First-principles data

| Formula | Space group | System | Functional | Remark | Result | experiment |
|---|---|---|---|---|---|---|
| Cd5Se3Te2 | Cm | arsenic incorporated on the tellurium sublattice (AsTe) (site 1 of 2), 1 out of 6 | HSE06 | doubtful: the cells may be in different spin or electronic states, so their differences needn't come from the stated change | computed largest Eg near the Fermi energy 0.806 eV; cell spin magnetic moment 0.000 μB; maximum site-projected spin moment 0.000 μB | CdSe0.6Te0.4 (hexagonal, P63mc): band gap = 1.55 eV (film, optical absorption) |
| CaAu2Si2 (calcium gold silicide) | I4/mmm | (100) slab, thickness t = 12.9 Å | vdW-DF3-opt2 | doubtful: it includes the strain energy of another functional's geometry | surface energy σ 1.09 J m-2 | - |
| intermetallic LaY3Hf3 | Amm2 | - | r2SCAN | - | theoretical density 7.905 g/cm^3; average distance from each atom to its closest neighbor 3.258 Å; unit cell dimension a 4.703 Å; cell length b 4.707 Å; lattice parameter c 35.72 Å; average distance from Y to its 12 nearest neighbors 3.515 Å | - |
| ZrCuAgSi2 (zirconium copper silver silicide) | F222 | - | optPBE-vdW | - | atomic volume 16.1 Å^3/atom | - |